First-principles data

crystal  symmetry  method  formation enthalpy [eV per atom]  experiment
orthorhombic CdPt₂Sr₂  Immm, No. 71  PBE  -0.7  -
hexagonal NiRhSi  P6̄2m, No. 189  r2SCAN  -0.7  -
hexagonal PPtSr  P6̄m2, No. 187  r2SCAN  -1.2  -
CaAlGeH  R-3m  r2SCAN+rVV10  -0.5  -
tetragonal As₅Cu₄Zr₂  I4/mmm, No. 139  r2SCAN  -0.5  -
Sc2MgGa2  P4/mbm  PBE  -0.5  -
orthorhombic BrClCo  Pmm2, No. 25  r2SCAN+rVV10  -0.8  -
tetragonal KS₃TeZr₂  I4/mmm, No. 139  r2SCAN+rVV10  -1.6  -
TbNiSi3  Cmmm  r2SCAN  -0.7  -
NaLiBa2H6  Fm-3m  r2SCAN  -0.6  -
trigonal Ba₂HPt  P3̄m1, No. 164  r2SCAN+rVV10  -0.6  -
tetragonal Ac₂AsBi  P4/mmm, No. 123  r2SCAN  -1.5  -
MgNi3B  Pm-3m  r2SCAN  -0.2  -
LaTaO2F4  I4/m  r2SCAN+rVV10  -3.9  -
monoclinic MoNa₂O₄  C2/m, No. 12  r2SCAN  -2.2  MoNa2O4 (Fd-3m): formation enthalpy = -1470 kJ/mol (solution calorimetry)
TiTeSe4  Cmc21  optB86b-vdW  -0.6  -
rhombohedral Ca₂S₈Zr₃  R3̄m, No. 166  PBEsol  -1.8  -
rhombohedral Er₂Ni₂Sc  R3̄, No. 148  r2SCAN  -0.4  -
tetragonal CaH₅K₃  P4/mbm, No. 127  r2SCAN  -0.4  -
cubic Laves phase Be₂Cu  -  r2SCAN  -0.1  -
orthorhombic AcS  Cmcm, No. 63  r2SCAN  -2.1  -
tetragonal Mg₂Pt₂U  I4/mmm, No. 139  r2SCAN  -0.7  -
tetragonal BaCuFTe  P4/nmm, No. 129  r2SCAN  -2.1  -
monoclinic NNaO₄Rb₂  P2₁/m, No. 11  r2SCAN  -1.1  -